First-principles data

At the HSE06 level, rhombohedral Bi2Se3 (R-3m) shows a theoretical direct gap E_g^dir of 0.88 eV and a theoretical band gap including spin-orbit coupling of 0.16 eV. Experimentally, it has a band gap of 0.28 eV (tetradymite type) and an optical gap of 0.29 eV (295 K, onset of interband absorption in infrared transmittance).

At the r²SCAN level, Gd7Sc8RuO16 (Pm) shows a shear modulus of elasticity of 44 GPa and a Young's modulus of 116 GPa.